First-principles data

[r²SCAN] anticotunnite magnesium silicide: cell parameter a = 6.995 Å, b lattice parameter = 4.182 Å, unit cell dimension c = 7.980 Å, mass per unit volume = 2.182 g/cc, average nearest-neighbor distance ⟨d_NN⟩ = 2.681 Å, shortest Si–neighbor distance in the first coordination shell = 2.630 Å [experimental value: Mg2Si (Fm-3m): density = 1.98 g/cm³ (300 K)]
[HSE06] W3MoO12 (I4mm, No. 107): cell parameter a = 7.468 Å, unit cell dimension c = 7.990 Å, mass per unit volume = 6.257 g/cc, average nearest-neighbor distance ⟨d_NN⟩ = 1.805 Å, shortest O–neighbor distance in the first coordination shell = 1.698 Å, distance from oxygen to the furthest atom in its first coordination sphere = 1.895 Å
[HSE06+D3] C4H10Cl2N10Zn (C2/c, No. 15), (001) biaxial strain, ε = +1.2%: cell parameter a = 13.58 Å, b lattice parameter = 9.845 Å, unit cell dimension c = 10.91 Å, mass per unit volume = 1.834 g/cc, average nearest-neighbor distance ⟨d_NN⟩ = 1.248 Å, shortest Cl–neighbor distance in the first coordination shell = 2.276 Å [experimental value: C4H10Cl2N10Zn (C2/c): a = 13.358, b = 9.694, c = 10.999 Å (single crystal, 120 K, single-crystal X-ray diffraction, on the paper's own axes)]
[PBEsol] Pt5Pd3 (R-3m): cell parameter a = 5.505 Å, unit cell dimension c = 13.53 Å, mass per unit volume = 18.17 g/cc, average nearest-neighbor distance ⟨d_NN⟩ = 2.752 Å
[r²SCAN] Ti2Cu3 (Cmcm, No. 63): cell parameter a = 13.76 Å, b lattice parameter = 4.549 Å, unit cell dimension c = 4.350 Å, mass per unit volume = 6.986 g/cc, average nearest-neighbor distance ⟨d_NN⟩ = 2.577 Å, shortest Cu–neighbor distance in the first coordination shell = 2.557 Å
[HSE06] delafossite silver gallium oxide (R-3m, No. 166), (0001) biaxial strain, ε = +1.5%: cell parameter a = 3.047 Å, unit cell dimension c = 18.48 Å, mass per unit volume = 7.027 g/cc, average nearest-neighbor distance ⟨d_NN⟩ = 2.036 Å, shortest Ag–neighbor distance in the first coordination shell = 2.095 Å, distance from silver to the furthest atom in its first coordination sphere = 2.095 Å [experimental value: unstrained AgGaO2 (3-layer polytype, R-3m): a = 2.991, c = 18.555 Å (powder XRD)]
[HSE06] Rb2CaMgSb2 (P-4m2), -1% uniaxial strain along [001]: cell parameter a = 5.131 Å, unit cell dimension c = 8.511 Å, mass per unit volume = 3.549 g/cc, average nearest-neighbor distance ⟨d_NN⟩ = 3.308 Å, shortest Mg–neighbor distance in the first coordination shell = 3.061 Å, distance from magnesium to the furthest atom in its first coordination sphere = 3.061 Å
[PBEsol] Fe3Si2 (R-3m): cell parameter a = 4.834 Å, unit cell dimension c = 17.92 Å, mass per unit volume = 6.145 g/cc, average nearest-neighbor distance ⟨d_NN⟩ = 2.370 Å, shortest Si–neighbor distance in the first coordination shell = 2.357 Å, distance from silicon to the furthest atom in its first coordination sphere = 2.446 Å